Simulation summary

- ScAlAs2 (space group I-42d): HSE theoretical direct gap E<sub>g</sub>^dir 2.20 eV, D<sub>calc</sub> 3.59 g/cc, ΔE vs. competing phases 314 meV/atom
- TeClF5 (space group P1): r²SCAN+D4 D<sub>calc</sub> 3.49 g/cc
- B1 CeN: LDA cell volume per atom 15 Å^3/atom [experiment: volume = 15.73 Å³/atom (diffraction)]
- Au<sub>3</sub>Cd<sub>3</sub>Sn<sub>7</sub> (space group #156): r²SCAN cell volume per atom 28 Å^3/atom
- RbBaCrF<sub>5</sub> (space group #139): r²SCAN+U+rVV10 theoretical band-gap energy 2.6 eV
- CaPbTe2 (space group P4/mmm): r²SCAN+rVV10 D<sub>calc</sub> 6.28 g/cc, ΔE vs. competing phases 8 meV/atom, cohesive energy 3.78 eV atom⁻¹
- Lu<sub>3</sub>YAc<sub>4</sub>O<sub>12</sub> (space group #2), start: r²SCAN: G0W0@r²SCAN minimum direct gap from r²SCAN-based G₀W₀ 6.25 eV, energy of the minimum direct gap above E<sub>g</sub> in r²SCAN-based G₀W₀ 0.00 eV
- Cs<sub>2</sub>YI<sub>2</sub>Cl<sub>4</sub> (space group #139): r²SCAN+rVV10 net magnetization 0.0 μB per atom
- CaBe<sub>2</sub>AsP (space group #156): r²SCAN net magnetization 0.0 μB per atom
- ZrVF6 (space group R-3): r²SCAN+rVV10 D<sub>calc</sub> 3.77 g/cc, ΔE vs. competing phases 25 meV/atom, cohesive energy 5.70 eV atom⁻¹
- Fr<sub>2</sub>Sr<sub>2</sub>BiAs (space group #99): the RPA on the volume (on PBEsol's orbitals) RPA atomic volume 45.44 Å^3/atom
- CsYMgTe<sub>2</sub>Se (space group #63): r²SCAN D<sub>calc</sub> 4.52 g/cc, ΔE vs. competing phases 1 meV/atom, cohesive energy 3.87 eV atom⁻¹
- NaVO3 (space group Cmcm): r²SCAN theoretical band-gap energy 3.1 eV [experiment: NaVO3 (C2/c): band gap = 3.1 eV (powder, 295 K, diffuse reflectance)]
- FeNbO<sub>4</sub> (space group #109): r²SCAN+U D<sub>calc</sub> 5.28 g/cc, ΔE vs. competing phases 31 meV/atom
- W<sub>2</sub>Cl<sub>7</sub> (space group #5): r²SCAN+U+rVV10 cell volume per atom 26 Å^3/atom
- Ti<sub>2</sub>W<sub>3</sub>As<sub>4</sub> (space group #84): r²SCAN E<sub>f</sub> -0.5 eV atom⁻¹